Computed values

At the DFT-r2SCAN level, Na3BaMo4O12 (space group Im-3) shows a density of 5.47 g/cm³, an energy above competing phases of 24 meV/atom, a cohesive energy of 5.39 eV/atom and a states at Fermi level of 0.25 per eV per atom.

At the r2SCAN+rVV10 level, cubic SrVO3 (space group Pm-3m) (remark: the magnetic order is undecided) shows a largest atomic moment of 0.82 μB, a magnetisation of 0.21 T, a size of the spin polarisation at Fermi level of 98 % and a lead of parallel spins over the best other order of 2 meV per magnetic atom.

According to DFT-r2SCAN, InPO4 (indium phosphate) (space group Pnma) has a volume of 12 Å³/atom. Experiment gives InPO4 (Cmcm) a volume of 11.75 Å³/atom (diffraction).

According to DFT-r2SCAN, TiTa2Si2B4 (space group Immm) has a density of 8.90 g/cm³, an energy above competing phases of 48 meV/atom, a cohesive energy of 6.81 eV/atom and a states at Fermi level of 0.14 per eV per atom.

According to r2SCAN+rVV10, Tl2HfCl6 (space group Fm-3m) has a bulk modulus of 23 GPa.

At the DFT-r2SCAN level, Ba2Au12Ge7 (space group P-3) shows a density of 12.11 g/cm³, an energy above competing phases of 62 meV/atom, a cohesive energy of 3.67 eV/atom and a states at Fermi level of 0.31 per eV per atom.

At the DFT-HSE06 level, Sr6YAl(BO3)6 (space group R-3) shows a computed least direct gap of 6.85 eV.

According to DFT-r2SCAN, ZrTaC (space group C2/m) has a volume of 15 Å³/atom.

At the DFT-HSE06 level, Na6Mg2Al2HfSnO12 (space group C2) shows a computed band gap of 5.4 eV.

At the DFT-r2SCAN level, Mn4NiTe2 (space group I4/mcm) shows a net moment of 0.0 μB/atom.

At the the study of doping limits (r2SCAN, against HSE06's band edges) level, Y2MoN4 (space group Pnma) shows a p-type doping limit above the valence-band top of 0.74 eV, a n-type doping limit below the conduction-band bottom of -0.13 eV and a lower doping limit of -0.13 eV.

At the DFT-HSE06 level, TlAg3Al4O12 (space group Im-3) shows a computed band gap of 2.5 eV.

According to DFT-r2SCAN, NaSrAs (space group P-62m) has a shear modulus of 29 GPa and a Young's modulus of 69 GPa.

According to DFT-r2SCAN, the La2AlRhO6 (100) surface (space group Pmc2_1) has a surface energy of 1.6 J/m2.

According to DFT-r2SCAN, Ti3PtC2 (space group P6_3/mmc) has a density of 8.27 g/cm³, an energy above competing phases of 36 meV/atom, a cohesive energy of 6.78 eV/atom and a states at Fermi level of 0.58 per eV per atom.

At the DFT-r2SCAN level, Sr4ScIrSb2O12 (space group R-3) shows an energy of formation of -2.5 eV/atom.